First-principles data

- Rb2K2CdBi2 [R-3m, rhombohedral]: HSE06 calculated lowest direct band-gap energy E_dir 0.947 eV
- Ba4P2S [Fd-3m, cubic]: PBE0 calculated lowest direct band-gap energy E_dir 2.458 eV
- Ga7AlTe3Se5 [P3m1, trigonal]: B1WC calculated lowest direct band-gap energy E_dir 1.406 eV
- CH4N2O [P2_1/c, monoclinic]: SCAN0 calculated lowest direct band-gap energy E_dir 7.250 eV
- Sn2HfF8 [C2/m, monoclinic]: sX-LDA calculated lowest direct band-gap energy E_dir 4.795 eV
- Zn3PbHg2S6 [P1, triclinic]: PBEsol0 calculated lowest direct band-gap energy E_dir 2.843 eV
- C4Cl6 [C2/m, monoclinic]: HSE06+D3(BJ) calculated lowest direct band-gap energy E_dir 5.791 eV, directional harmonic mean hole mass ⟨1/mh*⟩⁻¹ 2.190 mₑ
- Ba2CaS3 [P-3m1]: DD-r2SCANH calculated lowest direct band-gap energy E_dir 4.026 eV
- BeCd3S4 [I-42m, tetragonal]: HSE03 calculated lowest direct band-gap energy E_dir 2.510 eV, directional harmonic mean hole mass ⟨1/mh*⟩⁻¹ 0.433 mₑ
- Cd2BiPO6 [Cmc21]: HSE06 calculated lowest direct band-gap energy E_dir 3.946 eV
- C22H12S4 [P-1], at 3 GPa: HSE06+D3 calculated lowest direct band-gap energy E_dir 2.192 eV
- TiPtS2Se2 [P-3m1]: B3PW91 calculated lowest direct band-gap energy E_dir 0.854 eV
- PtZnPb2O6 [R3, rhombohedral], at the lattice parameters of PtNiPb2O6: r²SCAN (remark: doubtful: the gap is so narrow that the bands may be crossed or inverted) calculated lowest direct band-gap energy E_dir 0.778 eV
- NaCu2VS4 [P-42m]: HSE06 calculated lowest direct band-gap energy E_dir 2.186 eV
- Bi6Se4S2Te3 [P-1, triclinic]: HSE06+D3 calculated lowest direct band-gap energy E_dir 1.556 eV, ΔE relative to the Cm configuration -0.082 meV atom⁻¹
- C3H12GaN [R3m], at 2 GPa: HSEsol calculated lowest direct band-gap energy E_dir 6.799 eV
- Ti3Pt4Bi4 [I-42m, tetragonal], -2% isotropic strain within the (100) plane: HSE06 calculated lowest direct band-gap energy E_dir 1.513 eV, E_strain 8.316 meV atom⁻¹, average in-plane stress (σxx + σyy)/2 (tensile > 0) -2.878 GPa
- Hf3TiS6Se2 [C2/m, monoclinic]: HSE06 calculated lowest direct band-gap energy E_dir 0.917 eV
- C7H8O2Te [P-1, triclinic], uniaxial [010] strain of +1.5%: HSEsol calculated lowest direct band-gap energy E_dir 2.989 eV
- Ca2SnO4 [Pbam], +3% biaxial strain in the (001) plane: PBEsol calculated lowest direct band-gap energy E_dir 2.781 eV [measured: unstrained Ca2SnO4 (Pbam): band gap = 5.05 eV]
- Cu2NbVO6 [R3, rhombohedral], -4.5% strain along the [0001] axis, no transverse cell relaxation: r2SCAN0 calculated lowest direct band-gap energy E_dir 2.354 eV
- strontium peroxide [I4/mmm, tetragonal], at p = 6 GPa: DD-RSH-CAM calculated lowest direct band-gap energy E_dir 6.538 eV
- LiTaO3 [R-3c], +2.25% shear strain between [0001] and [1-100]: HSE12s calculated lowest direct band-gap energy E_dir 5.036 eV [measured: unstrained LiTaO3 (R3c): smallest direct gap = 4.9 eV (298 K)]
- MgPb4Zn2Te7 [Imm2, orthorhombic], at the lattice parameters of MgCd4Zn2Te7: WC calculated lowest direct band-gap energy E_dir 0.400 eV
- La2AgAs2O [C2/m, monoclinic], uniaxial [001] strain of +0.8%: GAM calculated lowest direct band-gap energy E_dir 0.239 eV
- BaAgTeF [P4/nmm, tetragonal]: HSE06 calculated lowest direct band-gap energy E_dir 2.616 eV
- Ga2AlPAs2 [Imm2, orthorhombic]: evGW0@PBEsol calculated lowest direct band-gap energy E_dir 2.274 eV
- thortveitite-type scandium pyrogermanate, at p = 9 GPa: r²SCAN calculated lowest direct band-gap energy E_dir 5.338 eV
- cesium lead triiodide [Cmcm, orthorhombic]: PBEsol0 calculated lowest direct band-gap energy E_dir 3.791 eV
- La3TiO4Cl5 [Pnma], -2% biaxial strain in the (100) plane: LDA calculated lowest direct band-gap energy E_dir 3.494 eV
- cadmium sulphide [R-3m, rhombohedral]: M06-SX calculated lowest direct band-gap energy E_dir 2.099 eV [measured: CdS (P63mc): band gap = 2.42 eV]
- InGa4P4Sb [Cm, monoclinic], at the lattice parameters of InGa4As4Sb: HSE06 calculated lowest direct band-gap energy E_dir 0.832 eV